First-principles data

BLYP gives monoclinic Pd2 Pt1 Si4 W1 (space group Pm) a near-Fermi-level density of states (DOS, window half-width ≈ 0.2 eV) of 0.462 states/eV per atom.
rSCAN predicts that hexagonal S2 Se1 Ti3 (space group P-6m2) (uniaxial strain ∥ [0001]: +1%) (remark: doubtful) has a near-Fermi-level density of states (DOS, window half-width ≈ 0.2 eV) of 0.182 states/eV per atom.
As measured, Co (Fm-3m) has a Young's modulus of 199.7 GPa (β (fcc), 298 K) and a C11 of 225 GPa (298 K). As measured, Co (P63/mmc) has a shear modulus of 76.532 GPa. DFT-PBE predicts that fcc Co has a near-Fermi-level density of states (DOS, window half-width ≈ 0.2 eV) of 1.192 states/eV per atom, an avg. Fermi velocity v_F of 3.674 10⁵ m/s, a spin polarization near the Fermi level of -74.48 %, a Hill shear modulus of 101.7 GPa, an E_Hill of 263.4 GPa and an elastic modulus C11 of 293.3 GPa.
DFT-PBE gives monoclinic Cu1 O4 Sn1 Zn2 (space group C2/m) ((001) plane strained biaxially by +0.75%) a near-Fermi-level density of states (DOS, window half-width ≈ 0.2 eV) of 0.209 states/eV per atom, a strain energy E_s of 0.475 meV per atom and an average in-plane stress (tensile positive) of 0.960 GPa.
DFT-PBEsol gives tetragonal Au2 Cu1 Sb2 (space group I4/mmm) (keeping the LiAu2Sb2 lattice) a near-Fermi-level density of states (DOS, window half-width ≈ 0.2 eV) of 0.452 states/eV per atom.
DFT-PBE gives Cu4AgCl5 (space group Immm) (remark: doubtful) a near-Fermi-level density of states (DOS, window half-width ≈ 0.2 eV) of 0.046 states/eV per atom.
BLYP predicts that orthorhombic Al2 Co1 Ni1 (space group Pmn21) has a near-Fermi-level density of states (DOS, window half-width ≈ 0.2 eV) of 0.671 states/eV per atom.
DFT-PBE predicts that nickeline (NiAs) (space group P63/mmc) has a near-Fermi-level density of states (DOS, window half-width ≈ 0.2 eV) of 0.598 states/eV per atom.
revPBE gives tetragonal Al1 Cs2 Cu1 I6 (space group P4/mmm) a near-Fermi-level density of states (DOS, window half-width ≈ 0.2 eV) of 0.140 states/eV per atom.
DFT-PBE gives orthorhombic C1 Ge8 Si1 (space group Imm2) (sheared by +3.38% between the [100] and [010] axes) (remark: doubtful) a near-Fermi-level density of states (DOS, window half-width ≈ 0.2 eV) of 0.108 states/eV per atom.
DFT (LDA) predicts that monoclinic Hf1 Pt1 S2 Te2 (space group Pm) ((001) plane strained biaxially by +2%) has a near-Fermi-level density of states (DOS, window half-width ≈ 0.2 eV) of 0.130 states/eV per atom.
DFT (LDA) predicts that SnGe3 (space group P3m1) (+1.5% biaxial strain in the (11-20) plane, other dimensions held) has a near-Fermi-level density of states (DOS, window half-width ≈ 0.2 eV) of 0.098 states/eV per atom, a strain energy E_s of 4.887 meV per atom and an average in-plane stress (tensile positive) of 2.180 GPa.
DFT-PBEsol gives CaCu5-type LaNi5 (space group P6/mmm) ((0001) biaxial strain, ε_∥ = +1%, ε_⊥ = 0) a near-Fermi-level density of states (DOS, window half-width ≈ 0.2 eV) of 1.033 states/eV per atom, a spin polarization near the Fermi level of -26.68 %, a highest spin moment of any atom of 0.310 μB, a strain energy E_s of 2.720 meV per atom and an average in-plane stress (tensile positive) of 3.302 GPa.
DFT-PBE gives orthorhombic Si4 Ti3 Zr1 (space group Pmmm) a near-Fermi-level density of states (DOS, window half-width ≈ 0.2 eV) of 0.552 states/eV per atom.
DFT (r2SCAN) predicts that monoclinic Co2 Ni1 Pd1 (space group P21/m) has a near-Fermi-level density of states (DOS, window half-width ≈ 0.2 eV) of 0.761 states/eV per atom, a spin polarization near the Fermi level of -64.89 % and a highest spin moment of any atom of 1.952 μB.
DFT (LDA) predicts that SnCdS2 (space group P4/mmm) has a near-Fermi-level density of states (DOS, window half-width ≈ 0.2 eV) of 0.191 states/eV per atom, a Hill shear modulus of 35.11 GPa, an E_Hill of 91.33 GPa, an elastic modulus C11 of 120.4 GPa, an elastic modulus C12 of 78.88 GPa and an elastic modulus C13 of 29.88 GPa.
DFT-PBEsol predicts that monoclinic C1 Ge1 (space group Cm) (uniaxial strain ∥ [010]: +2.4%) has a near-Fermi-level density of states (DOS, window half-width ≈ 0.2 eV) of 0.167 states/eV per atom, a strain energy E_s of 6.046 meV per atom and a stress along the uniaxial loading direction (positive for tension) of 6.967 GPa.
DFT-PBEsol predicts that trigonal Au1 Cd1 Sn2 (space group P-3m1) has a near-Fermi-level density of states (DOS, window half-width ≈ 0.2 eV) of 0.374 states/eV per atom, a Hill shear modulus of 17.67 GPa, an E_Hill of 48.50 GPa, an elastic modulus C11 of 85.98 GPa, an elastic modulus C12 of 58.29 GPa and an elastic modulus C13 of 43.53 GPa.
DFT-PBEsol gives CuIn3 (space group I4/mmm) a near-Fermi-level density of states (DOS, window half-width ≈ 0.2 eV) of 0.417 states/eV per atom and an avg. Fermi velocity v_F of 12.73 10⁵ m/s.
PBE+SOC gives Ag3Al (space group Fm-3m) a near-Fermi-level density of states (DOS, window half-width ≈ 0.2 eV) of 0.254 states/eV per atom and an avg. Fermi velocity v_F of 13.58 10⁵ m/s.
PW91 predicts that MnCrC2 (space group Amm2) has a near-Fermi-level density of states (DOS, window half-width ≈ 0.2 eV) of 0.468 states/eV per atom and an avg. Fermi velocity v_F of 3.659 10⁵ m/s.
TPSS predicts that orthorhombic B2 C1 Si1 Zn1 (space group Pmn21) has a near-Fermi-level density of states (DOS, window half-width ≈ 0.2 eV) of 0.112 states/eV per atom.
DFT-PBEsol gives NiZnInBi (space group P3m1) a near-Fermi-level density of states (DOS, window half-width ≈ 0.2 eV) of 0.393 states/eV per atom and an avg. Fermi velocity v_F of 8.167 10⁵ m/s.
DFT-PBE gives rhombohedral Cd1 Cu1 O6 Sn2 (space group R3) a near-Fermi-level density of states (DOS, window half-width ≈ 0.2 eV) of 0.363 states/eV per atom, a spin polarization near the Fermi level of -99.89 % and a highest spin moment of any atom of 0.616 μB.